{"compound": "ordered Zr0.5Hf0.5O2", "space_group": "P2_1/m", "method": "HSE06@PBE", "computed band gap [eV]": 6.46}
{"compound": "NaLiGaH2", "system": "(110) film, about 8 Å thick (on the ordered crystal's own axes)", "method": "rev-vdW-DF2", "computed band gap [eV]": 0.00}
{"compound": "HgMg3O6Zn2", "space_group": "C2", "method": "revPBE+D3(BJ)", "computed band gap [eV]": 1.10}
{"compound": "Nb3SnSe5S3", "system": "sheet", "method": "DFT (PBE)", "computed band gap [eV]": 0.00}
{"compound": "wurtzite GaP", "method": "HSE06 hybrid DFT", "computed band gap [eV]": 2.07, "expt.": "GaP (P63mc): band gap 2.19 eV (nanostructure, film, 10 K, photoluminescence excitation)"}
{"compound": "O2Si", "space_group": "Pna2_1", "system": "(010) face, d_slab = 14.2 Å", "method": "HSEsol", "computed band gap [eV]": 5.35, "expt.": "bulk O2Si (α-quartz, P3121): band gap 8.9 eV"}
{"compound": "Fe6Ge2Si3Sn", "space_group": "P3m1", "method": "WC", "computed band gap [eV]": 0.00}
{"compound": "Mo3NaSe3", "space_group": "P6_3/m", "system": "(0001) face, d_slab = 8.9 Å", "method": "DFT (PBEsol)", "remark": "doubtful: the gap is so narrow that the bands may be crossed or inverted", "computed band gap [eV]": 0.02}
{"compound": "As2CaFeMn", "space_group": "I-4m2", "method": "DFT (PBEsol)", "computed band gap [eV]": 0.00}
{"compound": "zabuyelite (CLi2O3)", "system": "(001) face, d_slab = 8.7 Å", "method": "DFT (PBE)", "computed band gap [eV]": 5.01, "expt.": "bulk CLi2O3 (C2/c): optical gap 7.5 eV (roughly, between 7.1 and 7.6 eV by the onset's assumed shape, at 295 K, by reflection electron energy loss spectroscopy)"}
{"compound": "Al5AsGaP5", "space_group": "Pmm2", "method": "PBE0", "computed band gap [eV]": 2.86}
{"compound": "BiSbSe3", "space_group": "R3m", "method": "PBE+D3(BJ)", "computed band gap [eV]": 0.00}
{"compound": "Ca2F6Pb", "space_group": "P-3m1", "system": "(10-10) face, d_slab = 10.4 Å", "method": "PBE0@PBE", "computed band gap [eV]": 6.82}
{"compound": "HgSe", "space_group": "P3221", "system": "(10-10) surface, 12.4 Å film", "method": "HSE06@PBE", "computed band gap [eV]": 2.11, "expt.": "bulk HgSe (F-43m): band gap 0.0 eV (zero-gap material)"}
{"compound": "KS2Sb", "space_group": "C2/c", "system": "(001) face, d_slab = 14.6 Å", "method": "DFT (PBEsol)", "computed band gap [eV]": 1.19, "expt.": "bulk KS2Sb (C2/c): band gap 1.67 eV (polycrystal, 300 K, database entry flagged as not calculated)"}
{"compound": "MgCdCl4", "space_group": "C2/m", "method": "HSE06 hybrid DFT", "computed band gap [eV]": 5.37}